SevenNet-0 (machine-learned potential) gives ZrHfCo₄Si₄ (C2/m) (-3% [100] uniaxial strain, lateral dimensions fixed) an energy difference ΔE with respect to the unstrained lattice of 10.74 meV/atom and a σ_uniaxial (tensile > 0) of -8.823 GPa.
SevenNet-0 (machine-learned potential) gives Pt2PdNiSi4 (Pm) (remark: without LO-TO splitting) a highest-frequency Γ mode without LO–TO splitting of 351 1/cm.
SevenNet-0 (machine-learned potential) gives CeGd₃O₄ (Amm2) (P = 10 GPa) a mean atomic volume of 17.7 Å³ per atom.
GGA-PBE gives β-NaFeO2-type ZnGeN₂ ((001)-plane biaxial strain: +1%) a mean atomic volume of 12.0 Å³ per atom. Experimentally, unstrained ZnGeN2 (Pna21) has a volume of 11.40 Å³/atom (diffraction).
LDA (VWN) gives NiCoHfSi₂ (P4₂/mmc) an electronic DOS in a window of about ±0.4 eV centered on the Fermi energy of 0.668 states/eV per atom and a largest atomic spin magnetic moment of 0.001 Bohr magnetons.
GGA-PBE gives Mg5Hg3S4Se4 (R3m) (on the lattice of Cd5Hg3S4Se4) a mean nearest-neighbor separation of 2.611 Å and a mean distance d_avg of the 4 nearest atoms from the Mg site of 2.612 Å.
GGA-PBEsol predicts that Eu2Sc2CAs2 (P-6m2) has a net magnetization of 1.99 Bohr magnetons per atom.
GGA-PBE predicts that YGaAlN3 (P21) (+2.4% uniaxial strain along [010]) has a longest N–X distance (X = first-shell neighbor) of 2.017 Å and a mean ε_trans of -0.646 %.
r²SCAN gives Ru₆LuYC₄ (P6/mmm) ((0001)-plane biaxial strain: +1.5%) a unit cell dimension a of 5.530 Å, a lattice constant c of 5.760 Å, a density ρ of 9.998 g/cm^3, a mean nearest-neighbor separation of 2.268 Å, a min. Ru–1NN distance of 2.142 Å and a longest Ru–X distance (X = first-shell neighbor) of 2.157 Å.
PET-OMAD-S (machine-learned potential) predicts that MoPN₃ (Amm2) has a wavenumber of the lowest-lying optical phonon at the Brillouin zone centre (negative if imaginary) of 153.7 1/cm.
PBE+D3(BJ) gives MoW₃S₈ (Imm2) (sheared by +1.5% between the [001] and [010] axes) (remark: doubtful: the k-points may have missed a band edge, or a crossing of bands) a calculated band-gap energy of 0.85 eV. In the lab, Mo0.25W0.75S2 (alloy, P63/mmc) shows a band gap of 2.27 eV (1 layer, 300 K, scanning tunnelling spectroscopy).
GGA-PBEsol gives Ti3TaAl8 (Imm2) (-1% biaxial strain in the (010) plane) a longest Ta–X distance (X = first-shell neighbor) of 2.977 Å and a (010) out-of-plane strain of 0.699 %.
LDA predicts that SiGe (P3̄m1) (-4.5% [0001] uniaxial strain, lateral dimensions fixed) has a wavenumber of the lowest-lying optical phonon at the Brillouin zone centre (negative if imaginary) of 57.65 1/cm.
GGA-PBE predicts that TaTiSi₂ (R3̄m) has a c13 of 121.9 GPa, a c33 of 160.5 GPa, a c44 of 96.75 GPa, a free-carrier plasma energy averaged over all directions of 4.383 eV, an intraband plasma energy for polarisation parallel to the basal plane of 4.506 eV and an ωp ∥ c of 4.126 eV.
rev-vdW-DF2 gives 2H-CrSe₂ a wavenumber of the lowest-lying optical phonon at the Brillouin zone centre (negative if imaginary) of 26.56 1/cm.
GGA-PBE predicts that GaLuO₃ (C2/m) has a density ρ of 7.387 g/cm^3, a mean nearest-neighbor separation of 1.927 Å, a unit cell dimension a of 13.23 Å, a b-axis length of 3.313 Å, a lattice constant c of 6.120 Å and an angle between the a and c axes of the conventional cell of 101.2 °. As measured, GaLuO3 (phase not stated) has a density of 8.8 g/cm³.
HSE06@PBE gives HfO₂ (P4₂/nmc) ((001)-plane biaxial strain: +2.25%) a calculated minimum direct band gap of 6.221 eV. In experiments on unstrained HfO2 (phase not stated), the smallest direct gap is 5.9 eV.
GGA-PBE gives GaFeNb (Pnma) a unit cell dimension a of 6.625 Å, a b-axis length of 3.491 Å and a lattice constant c of 7.725 Å.
GGA-PBEsol gives rutile-type FeF₂ a largest atomic spin magnetic moment of 3.270 Bohr magnetons. Experimentally, FeF2 (P42/mnm) has an ordered moment of 4.05 μB (rutile, powder, for Fe, neutron diffraction).
GGA-PBEsol gives Ag₂AsO₃F (C2/c) a mean atomic volume of 14.0 Å³ per atom.
GGA-PBEsol gives AgMo (Cmmm) (+2% [001] uniaxial strain, lateral dimensions fixed) an electronic DOS in a window of about ±0.2 eV centered on the Fermi energy of 0.690 states/eV per atom, a ⟨vF⟩ of 5.488 10⁵ m/s, an energy difference ΔE with respect to the unstrained lattice of 4.560 meV/atom and a σ_uniaxial (tensile > 0) of 4.916 GPa.
SevenNet-0 (machine-learned potential) gives α-Ta₂C (P3̄m1) ((0001)-plane biaxial strain: -1%) an energy difference ΔE with respect to the unstrained lattice of 3.048 meV/atom and an average in-plane stress (tensile positive) of -3.467 GPa.
SevenNet-l3i5 (machine-learned potential) predicts that Ag3AsS3 (R3c) (-3% uniaxial strain along [0001]) (remark: doubtful: it relaxed to a cell whose proportions differ from the given one's by over 8%) has a mean atomic volume of 22.9 Å³ per atom. In the lab, unstrained Ag3AsS3 (R3c) shows a volume of 20.83 Å³/atom (35 K, diffraction).
WC gives ZrHfC₂ (P4/mmm) an electronic DOS in a window of about ±0.2 eV centered on the Fermi energy of 0.141 states/eV per atom.